Calculated properties

compound  space group  theory  result  measured
HfTi2O6  P21/c  r2SCAN+rVV10  magnetization M 0.00 μB per atom  -
Ni5S8  R-3m  r2SCAN+rVV10  theoretical band-gap energy 0.00 eV  -
Cu2Ni2O5  P2/c  r2SCAN+U  calculated density 6.05 g/cc; formation energy ΔEcp relative to the most competing phases -3 meV per atom  -
ordered MnCo2Ge0.5Si0.5  P4/mmm  r²SCAN  modulus of elasticity in shear 119 GPa; elastic modulus 303 GPa  -
SrLa2ZnO5  C2/m  r²SCAN  magnetization M 0.00 μB per atom  -
Ni3MoO6  P21/c  r2SCAN+U  volume 10.5 Å3/atom  -
CoSnNbO6  Pnc2  r2SCAN+U+rVV10  calculated density 6.10 g/cc; formation energy ΔEcp relative to the most competing phases 78 meV per atom  -
Ca3Fe2Pd2As4  C2/m  r²SCAN  magnetization M 0.00 μB per atom  -
ScVRh2  Fm-3m  r²SCAN  theoretical band-gap energy 0.00 eV  -
CaCd4O5  I4/m  HSE06  theoretical band-gap energy 1.63 eV  -
AgFeO(SeO3)  P21/c  r2SCAN+U+rVV10  calculated density 5.75 g/cc  -
Cu2MgZrS4  I-4  HSE06  theoretical min. direct gap 2.85 eV  -
CaLu6SnO12  R3  HSE06  heat of formation -3.28 eV per atom  -
Nb5N2  P312  r²SCAN  theoretical band-gap energy 0.00 eV  -
TeO3  C2  r²SCAN  theoretical band-gap energy 0.86 eV  TeO3 (VF3-type rhombohedral (phase I, beta-TeO3), R-3c): band gap = 3.25 eV (powder)
Fe14O19(OH)4·H2O  C2  r2SCAN+U+rVV10  calculated density 4.85 g/cc  -